Simulation summary

gaseous SbMe2, name: dimethylantimony; B2GP-PLYP-D3(BJ)//ωB97X-D3(BJ) (remark: not checked against measurements); vertical IE: 7.52 eV; adiabatic ionization energy (AIE): 7.48 eV; EA (vertical): 0.70 eV; EA_ad: 0.80 eV; anion VDE: 0.79 eV
aqueous cleavage of the Si-Si bond of Si(OH)3-SiH2BH3⁻ (a cluster model of boron-doped silicon) by F⁻, 3 additional explicit water molecules, 1 M etchant, associative mechanism; r2SCAN-D4/SMD//B3LYP-D4 (remark: this method missed its lab check; the change with temperature is unreliable; continuum solvation is poor at so high a charge); log10(k_Eyring/s⁻¹) per bond at 80 °C with 1 mol/L etchant: -4.5
aqueous species Ru(C4H4O5)(H2O)4⁺, octahedral, doublet, ligand bound by 1 alcohol O and 1 carboxyl O, protonated at carboxyl O; ligand, in any protonation state: L-malate; B3LYP-D4/C-PCM with no outer waters; highest harmonic frequency: 3805 cm⁻¹
V_O defect in the interface region of a-Al2O3 on a-InGaZnO4, 1.6 Å into the amorphous InGaZnO4 from interface 2, total charge +2, reaction: H in the O vacancy + H on a nearby anion → the vacancy + H2; HISS (remark: one path at one site in one model; the reactants have a lower arrangement; the products have a lower arrangement; not checked against measurements); reaction energy (negative = exothermic): 1.13 eV
Br atom elimination from CdBr2 upon gas-phase electron capture to leave the CdBr⁻ anion; ωB97M-V//ωB97X-D3(BJ) (remark: not checked against measurements); Eth (thermochemical, 0 K): 1.07 eV
Sm-doped polar orthorhombic HfO2 (Pca2₁) with Sm on 6.25% of cation sites and charge-compensating vacancies on 1.56% of O sites, zero stress, single Hf30Sm2O63 SQS, homogeneous polarization switching via the tetragonal phase; r2SCAN+rVV10 (remark: the tetragonal structure is distorted); mean distance moved by the anions relative to the cations: 0.535 Å; effective charge of an anion over its travel: -1.94 e
adsorbed cyclo[C(C(C)(CH))CHCHCCHCH] on the Ru(10-11) surface; rev-vdW-DF2; net QTAIM charge on the adsorbate: -1.45 e; adsorption-induced work function change at a coverage of one adsorbate per 0.93 nm²: -0.80 eV; highest harmonic vibrational frequency of the adsorbate: 3080 cm⁻¹
bare monoclinic HfO2(001), O atom (bonded to H and C, and to Hf of the surface; donating an H bond to O) of intact adsorbed acetylacetone (enol), coverage 0.95 per nm²; PBEsol ΔSCF on r2SCAN+rVV10 geometries (remark: not checked against measurements; the surface is metastable, as it has a lower form; at best metastable, as a reacted form is lower; a bond of the surface opens); core-level O 1s binding-energy shift (relative to O bonded to H and C in gaseous Hacac): -0.23 eV
gas-phase reaction Al(CH3CH(CH3)O)(C2H5)2 → Al(CH3CH(CH3)O)(C2H5)(CH2) + CH3; a collision-limit estimate on r2SCAN-D4//PBE0-D3(BJ) with Lindemann falloff (remark: not checked against measurements); log10 of an upper bound on the rate constant in s⁻¹ at 300 °C, in 100 Pa of N2: -9.3
a Si dangling bond (backed by two Si and one O) near the interface of Al2O3/SiO2 on Si(001), 0.6 Å into the Si from interface 1, the upper (001) face of Si against SiO2; HISS (remark: one site in one model; the same calculation in HSE06 failed its lab check); (+1/0) charge transition level above the Si VBM: 0.32 eV
slab model of the monoclinic ZrO2 (010) surface (P21/c, free-standing, 6 cation layers), p(1×2) cell, clean slab; PBEsol on r2SCAN+rVV10 geometries (remark: not checked against measurements); surface energy per unit area (mean of both faces): 1.3 J/m2; energy measured from that of the bulk P21/c monoclinic structure: 371.1 meV per cation; absolute value of the vacuum-level discontinuity across the film: 0.00 eV
T-phase (P4mm) PbTiO3 (001) layer between two grounded Pd (001) contacts, 17 cation planes thick, ending in TiO2, fcc Pd strained to fit the film, abrupt single-domain model; RPBE on r2SCAN+rVV10 geometries (remark: not checked against measurements; carriers spilled into the film in r2SCAN+rVV10, so barriers and fields reflect a pinned band edge, not the interface); out-of-plane electric field in the film (negative when opposite to the polarization): -3.1 MV/cm
clean (100) surface of TiN, reaction TiCl4 → TiCl3* + Cl* at a full inhibitor layer of bis(dimethylamino)dimethylsilane (bound by SiMe2(NMe2)2 → SiC4H12N* + C2H6N*; 1.1 per nm²), less one molecule per cell,, surface cell area 1.78 nm², p = 10 Pa; transition-state theory on r2SCAN+rVV10 (remark: not checked against measurements; its electronic state is in doubt; with estimated vibrations); kB T² d ln k/dT for the reaction from the adsorbed state at 250 °C: 1.23 eV; log₁₀ of the Arrhenius prefactor for the surface reaction starting from the adsorbed state, in s⁻¹, at 250 °C: 13.1; log10 of the rate constant from the adsorbed state in s⁻¹ at 250 °C: 1.3; log10 of the backward rate constant (s⁻¹) at 250 °C: 9.6; log10 of the forward turnover frequency in s⁻¹ at 250 °C, neglecting the reverse reaction: 1.3
electron-induced dipolar dissociation of gaseous AsO2(OH) into O⁻ and AsO(OH)⁺; B2GP-PLYP-D3(BJ)//ωB97X-D3(BJ) (remark: not checked against measurements); Eth (thermochemical, 0 K): 12.10 eV
wurtzite ZnO in P63mc, interstitial Mn, in the lowest form on its migration path; hybrid DFT (HSE06) (remark: a rival form or path lies close; the supercell may bias an open shell's anisotropy; not checked against measurements); lowest principal elastic dipole moment at charge +2 and EF = Ev (positive sign: defect expands the lattice): 14.2 eV; intermediate principal value of the force dipole tensor (elastic dipole, positive for dilation of the crystal) in the +2 charge state, EF at the valence band top: 16.5 eV; most positive principal value of the elastic dipole tensor for charge state +2, Fermi level pinned at the VBM (positive for an expansive defect): 18.1 eV
arsenic-doped 2H-MoSe2 (P63/mmc) at a doping concentration of 2.0×10²¹ cm⁻³ (6.25% of Se sites), neutral dopants periodically arranged in the layered bulk, cell fixed to the undoped r2SCAN+rVV10 one, spin-orbit interaction omitted; HSE06 on r2SCAN+rVV10 geometries (remark: this method missed its lab check); calculated change in Eg with doping (host-like valence edge to host-like conduction edge): -0.316 eV
monoclinic P21/c HfO2 doped with 6.25% Ti on the cation sites, epitaxially strained to the (111) plane of the polar phase at +2% biaxial strain, in its own lowest-energy orientation, single Hf30Ti2O64 SQS; HSE06 on r2SCAN+rVV10 geometries (remark: not checked against measurements); energy relative to the polar orthorhombic Pca2_1 film: -0.3 meV per formula unit
low-density a-InGaZnO4 (ρ = 4.75 g/cm³), O atom (neighbours Zn at 1.90 Å (which has 4 O), In at 2.07 Å (4 O), In at 2.15 Å (5 O); 2.91 Å from the defect) at an O vacancy holding two H (charge 0; as two H on metals; the missing O was bonded to 2 In and 1 Ga; nearest metals Ga at 1.9 Å, In at 2.3 Å, In at 2.3 Å, In at 3.5 Å and Zn at 4.0 Å); HSE06 ΔSCF on r2SCAN geometries (remark: not checked against measurements; a learned potential made the glass); O 1s core-level binding energy shift relative to the O average in the defect-free film: -0.28 eV
gas-phase dissociative electron attachment e⁻ + Sn(nBu)Cl3 → Sn(nBu)Cl2 + Cl⁻; ωB97M-V//ωB97X-D3(BJ) (remark: not checked against measurements); Eth (thermochemical, 0 K): 0.21 eV
In3Ni2 in P-3m1, trigonal; RPBE; unit-cell edge length a: 4.493 Å; c lattice constant: 5.4004 Å [experiment: a = 4.39 Å (experimental value quoted from a crystallographic compilation)]
amorphous SiO2 with 4.1 OH per nm², reaction O-H* + HfCl4 → O-HfCl3* + HCl at a full inhibitor layer of butyltrihydroxysilane (bound by Si(nBu)(OH)3 + H* → SiC4H11O2* + H2O; 2.8 per nm²), less one molecule per cell,, 1.45 nm² cell; rev-vdW-DF2//r2SCAN+rVV10 (remark: not checked against measurements; one patch of a glass that a learned potential made; the slab has a lower form); E(adsorbed products) − E(separated reactants): -1.27 eV; E(separated products) − E(separated reactants): -0.89 eV
LiPdGa2 in Fm-3m; PBEsol + Boltzmann transport with electron-phonon scattering (remark: the same calculation in r2SCAN missed its lab check); phonon-limited electrical resistivity at 295 K: 9.88 μΩ·cm; electron mean free path λ at 295 K, from the ρλ product and the phonon-limited resistivity: 11.2 nm
cleavage of the In–O bond by the oxygen atom of NH2OH in an In(OH)2(H2O)-OIn(OH)2(H2O) cluster representing In2O3 in water, 3 additional explicit waters, etchant concentration 1 mol/L, via initial coordination of the entering group to the metal; LC-ωPBE-D3(BJ)/SMD//B3LYP-D4 (remark: this method missed its lab check; includes the metal's uptake of water; the metal may hold too few waters; forms with a further bridge, which can be much lower, were left out); ΔG of the reactant complex vs. separated reactants (25 °C): -23.6 kJ mol⁻¹; Gibbs free energy of the first transition state (In-O bond formation) relative to the separated reactants at 25 °C: -4.4 kJ mol⁻¹; free-energy difference at 25 °C (first intermediate, with the bond intact and a non-water entering group attached to the metal, minus separated reactants): -27.1 kJ mol⁻¹; G_rel of intermediate 2 after coordination of a new non-water ligand to the metal and before bond cleavage (25 °C, reference: separated reactants): -35.8 kJ mol⁻¹; free energy at 25 °C of the third activated complex (cleavage of the In-O bond) with the separated reactants taken as zero: -7.6 kJ mol⁻¹; free energy of the product complex with respect to the isolated reactants at 25 °C: -14.0 kJ mol⁻¹
amorphous mixed oxide of indium, gallium and zinc in the atomic proportions 2:1:1, O atom (bonded to 1 In and 3 Zn; 3.39 Å from the defect) at interstitial H (charge +1; as a hydroxyl; nearest metals Ga at 2.5 Å, Zn at 2.6 Å, In at 2.7 Å, Zn at 2.8 Å and In at 3.0 Å); HSE06 on r2SCAN geometries (remark: such values missed their lab check; a learned potential made the glass; includes a lasting rearrangement of the glass); ¹⁷O quadrupole coupling C_Q (eQV_zz/h): 0.96 MHz
amorphous WO3 with an OH density of 4.1 nm⁻², as a model of native W oxide, reaction O-H* + HfCpCl3 → O-Hf(C5H5)Cl2* + HCl (HfCpCl3 = trichloro(cyclopentadienyl)hafnium), surface cell area 1.46 nm², p = 10 Pa; transition-state theory on r2SCAN+rVV10 (remark: this method missed its lab check on sticking probabilities; a lower path may exist; one patch of a glass that a learned potential made); log10 of the net turnover frequency in s⁻¹ at 150 °C, neglecting competing reactions: 4.0; log10 of the net turnover frequency in s⁻¹ at 250 °C, neglecting competing reactions: 3.2; log10 of the net turnover frequency in s⁻¹ at 350 °C, neglecting competing reactions: 2.3; log10 of the net turnover frequency in s⁻¹ at 450 °C, neglecting competing reactions: 1.6
gas-phase dissociative electron attachment e⁻ + CH2=C=O → CHCO⁻ + H, parent molecule: ketene; B2GP-PLYP-D3(BJ)//ωB97X-D3(BJ) (remark: not checked against measurements); Eth (thermochemical, 0 K): 2.17 eV
Ru7B3 in P6_3mc, hexagonal, geometry optimized at the r²SCAN level; PBEsol + Boltzmann transport with a constant mean free path (remark: the same calculation in r2SCAN missed its lab check); low-field ordinary Hall constant at 295 K for a field applied along the a direction (positive if hole-like): 1.66 ×10⁻¹⁰ m³/C; ordinary Hall resistivity per unit field ρH/B at 295 K for weak B along c (negative for electron-like conduction): 3.97 ×10⁻¹⁰ m³/C; 295 K ordinary Hall coeff. (low field, avg. over directions, − for electrons, + for holes): 2.43 ×10⁻¹⁰ m³/C
reaction Ir(cod)* → Ir(cyclo[CCH2CH2CHCHCH2CH2CH])* + H* on Ir(211), cod: 1,5-cyclooctadiene; harmonic transition-state theory on rev-vdW-DF2 (remark: this method missed its lab check on barriers); log10 k_fwd (s⁻¹) at 200 °C: 12.1; log10 k_fwd (s⁻¹) at 300 °C: 12.2; log10 k_fwd (s⁻¹) at 400 °C: 12.2; log10 of the reverse rate constant in s⁻¹ at 300 °C, per site at unit coverages: 6.2
perovskite-structured SrTiO3, monodomain C2/m phase under (111) epitaxial strain of -3%, referred to pseudocubic axes a ≤ b ≤ c, fixed-strain response at 0 K; DFT (PBEsol) (remark: the same calculation in r2SCAN+rVV10 missed its lab check; omits the quantum motion that keeps real SrTiO3 non-polar); large-signal out-of-plane permittivity over ±1 MV/cm: 227; P(1 MV/cm) − P(0) along the film normal: 20.02 μC/cm2; stored energy density at an out-of-plane field of 1 MV/cm: 7.51 J/cm³
wurtzite AlN(0001) capacitor with Mo-terminated MoN(0001) electrodes under short-circuit boundary conditions, 8 cation planes thick, NiAs-type MoN strained to fit the film, abrupt single-domain model, at the interface that the polarization points toward; r2SCAN+rVV10 (remark: not checked against measurements); film–electrode spacing, measured from the outermost cations to the first electrode plane: 2.64 Å; Δz_buckling (first electrode layer): 0.17 Å; electrode Bader charge (half nearest the interface): -3.79 e/nm²; average net Bader charge of the outermost N in the film: -2.40 e; signed distance from the film's outermost cation plane to its outermost nitrogen atom (outward positive): -0.63 Å
amorphous TiO2 with 4.1 OH per nm², reaction O-H* + Ru(chd)(CO)3 → O-Ru(CO)3(chd·H)* (Ru(chd)(CO)3 = tricarbonyl(1,3-cyclohexadiene)ruthenium), 1.46 nm² cell, gas at 10 Pa; transition-state theory on HSE06-D3(BJ)//r2SCAN+rVV10 (remark: r2SCAN+rVV10 missed its lab check on sticking probabilities; one patch of a glass that a learned potential made; the product can fall back, so it assumes a further step that takes 1 s); log10 of the net turnover frequency in s⁻¹ at 150 °C, neglecting competing reactions: -4.0; log10 of the net turnover frequency in s⁻¹ at 250 °C, neglecting competing reactions: -6.2; log10 of the net turnover frequency in s⁻¹ at 350 °C, neglecting competing reactions: -7.7; log10 of the net turnover frequency in s⁻¹ at 450 °C, neglecting competing reactions: -8.8
amorphous mixed oxide of indium, gallium and zinc in the atomic proportions 3:1:2, O atom (bonded to 3 In; 3.48 Å from the defect) at interstitial H (charge +1; as a hydroxyl; nearest metals Zn at 2.3 Å, Zn at 2.3 Å, In at 2.6 Å, In at 2.9 Å and In at 3.0 Å); DFT (r2SCAN) (remark: not checked against measurements; a learned potential made the glass; without the cell's charged background, about 0.2 eV higher per unit of positive charge; with the core hole its sign may differ); O 1s XPS binding energy shift (initial-state approximation) referenced to the mean of all O sites in the defect-free film: -0.12 eV; initial-state oxygen 1s core-electron binding energy minus that of the same atom without the defect: 0.31 eV